zinc-blende ZnSe (F-43m); LDA; G_Hill 31.26 GPa; polycrystalline Young's modulus (Hill) 81.85 GPa; C11 97.43 GPa; C12 58.48 GPa; C44 42.93 GPa [experimental value: shear modulus = 28.5 GPa (polycrystal), Young's modulus = 70.3 GPa, C11 = 82.6 GPa (298 K), C12 = 50.6 GPa (295 K, ultrasonic pulse echo), C44 = 44.1 GPa (cubic ZnS structure)]
Ni (Fm3̄m); optB88-vdW; bulk elastic modulus 199 GPa [experimental value: bulk modulus = 186 GPa]
KMnAs (P4/nmm), on the lattice of KMnSb; PBEsol; largest single-site spin moment (m_max) 3.772 Bohr magnetons [experimental value: unstrained KMnAs (P4/nmm): ordered moment = 4.03 μB (powder, for Mn, 14 K, neutron diffraction)]
InGaSeTe (P3m1); HSE06@PBE (remark: doubtful: the gap is so narrow that the bands may be crossed or inverted); theoretical E_gap 0.1 eV
rock salt KCl; GW (G₀W₀@LDA); theoretical minimum direct energy gap 7.981 eV [experimental value: band gap = 8.5 eV]
TaNb₂AsO₁₀ (Pm); PET-OMat-S (machine-learned potential); G_Hill 19.44 GPa; polycrystalline Young's modulus (Hill) 45.53 GPa; polycrystalline Poisson's ratio ν (Hill average) 0.171; v_L (polycrystal) 3.370 km/s; transverse acoustic velocity v_T in polycrystalline form 2.123 km/s; θ_D from elastic constants 273.0 K
CaMg2N2 (P-3m1); PBEsol; calculated density 2.976 g/cm³; mean nearest-neighbour (NN) spacing 2.209 angstrom; unit cell dimension a 3.528 angstrom; c-axis lattice parameter 6.043 angstrom; mean distance d_avg of the 7 nearest atoms from the N site 2.341 angstrom [experimental value: a = 3.54, c = 6.091 Å]
Pt3Pd3GeSi2 (Amm2), -1.2% biaxial strain in the (001) plane; revPBE; theoretical E_gap 0.0 eV